Computed values

Compound  Symmetry  System  Theory  Remark  Result  measured
GaAlAs₂  #8  -  DFT-PBEsol  -  As-site bond length averaged over the 4 nearest neighbours 2.457 Å  -
Sr₂VSO₆  #2  -  DFT (r2SCAN)  -  theoretical band gap on the k-point mesh, which may exceed the true gap (0 if below 0.1 eV) 0.64 eV  -
scandium(III) selenide  #62  -  DFT (r2SCAN)  -  conduction-band effective mass 0.58 m₀  -
hexagonal close-packed silver  -  -  DFT (LDA)  without LO-TO splitting  ω_max(Γ) 187 cm⁻¹  -
wurtzite gallium phosphide  #186  +1.5% biaxial strain in the (0001) plane, other dimensions held  DFT-PBE  doubtful  static ε_r 13.0  unstrained GaP (cubic, F-43m): static permittivity = 11.11
WMoO₆  -  nanosheet  DFT-PBE  -  reciprocal of the direction-averaged inverse hole effective mass 1.238 m₀  -
hafnium titanate  #119  +2% biaxial strain in the (001) plane, other dimensions held  DFT-PBEsol  -  avg. NN distance r_NN 2.000 Å; minimum first-shell distance around O 1.976 Å; longest O bond length in the first coordination shell 2.130 Å  -
Ba₃Ag₂  #148  +2% uniaxial strain along [11-20]  MACE-MPA-0 (machine-learned potential)  -  E_strained − E_unstrained 0.786 meV/atom; applied uniaxial stress (σ > 0 for tension) 0.301 GPa  -
diamond (carbon)  -  +1% biaxial strain in the (110) plane  PBEsol+D3(BJ)  -  E_strained − E_unstrained 3.900 meV/atom; mean in-plane stress (negative in compression) 12.25 GPa  -
AgCu₅Sn₂  #6  -  PET-OMAD-S (machine-learned potential)  -  lowest zone-centre optic mode frequency (negative when imaginary) 70.26 cm⁻¹  -
Al₃NP₂  #156  -1.5% biaxial strain in the (0001) plane  DFT-PBE  -  unit-cell edge length a 3.580 Å; unit-cell edge length c 9.081 Å; crystal density 2.585 g/cm³; avg. NN distance r_NN 2.132 Å; minimum first-shell distance around P 2.280 Å; longest P bond length in the first coordination shell 2.358 Å  -
TaRu2Ag  Fm-3m  -  LDA+SOC  -  density of states within about 0.2 eV of the Fermi energy 1.292 states/eV per atom; average electron speed at the Fermi level 3.018 10⁵ m/s  -
ZrPtSi₂  #51  -  revPBE  -  density of states within about 0.2 eV of the Fermi energy 0.525 states/eV per atom  -
Zr₂TiO₆  #164  -  SevenNet-l3i5+D3(BJ) (machine-learned potential)  -  formation enthalpy -3.16 eV per atom  -
cubic barium stannate  -  -  PET-OMAD-S (machine-learned potential)  -  mean atomic volume 14.0 Å3/atom  volume = 13.87 Å³/atom (diffraction)
HfSnO4  P-4m2  -  hybrid DFT (HSE06)  -  theoretical E_g^dir 3.343 eV  -
C15 lanthanum dialuminide  -  -  PET-OMat-S (machine-learned potential)  without LO-TO splitting  ω_max(Γ) 316 cm⁻¹  -
Mn4Sn2CN  P-3m1  -  DFT-PBE  -  density of states within about 0.2 eV of the Fermi energy 0.771 states/eV per atom; spin polarisation in the vicinity of the Fermi level -58.12 %; max. atomic spin moment m_s 1.993 μ_B  -
BN  F-43m  at 3 GPa  GFN1-xTB (tight binding)  -  theoretical E_g 9.85 eV  BN (zincblende, F-43m) at ambient pressure: band gap = 6.4 eV (300 K, indirect)
ScInN₂  #12  -  mBJ  doubtful  reciprocal of the direction-averaged inverse hole effective mass 0.641 m₀  -
SnSi₃O₈  #12  C2/m order  SevenNet-0+D3(BJ) (machine-learned potential)  -  mean atomic volume 8.9 Å3/atom  -
GeSi₅C₆  #157  +1% biaxial strain in the (10-10) plane  PET-OMat-S (machine-learned potential)  -  mean atomic volume 11.0 Å3/atom  -
AlBNP  P-6m2  +0.75% biaxial strain in the (0001) plane  PET-OMat-S+D3(BJ) (machine-learned potential)  -  E_strained − E_unstrained 2.840 meV/atom; mean in-plane stress (negative in compression) 4.241 GPa  -
Mg₃ZnO₄  #12  C2/m order with 46% unlike pairs  DFT-PBE  -  crystal density 4.311 g/cm³; avg. NN distance r_NN 2.125 Å; unit-cell edge length a 10.46 Å; unit cell dimension b 6.039 Å; unit-cell edge length c 5.232 Å; conventional-cell β 109.4 °  -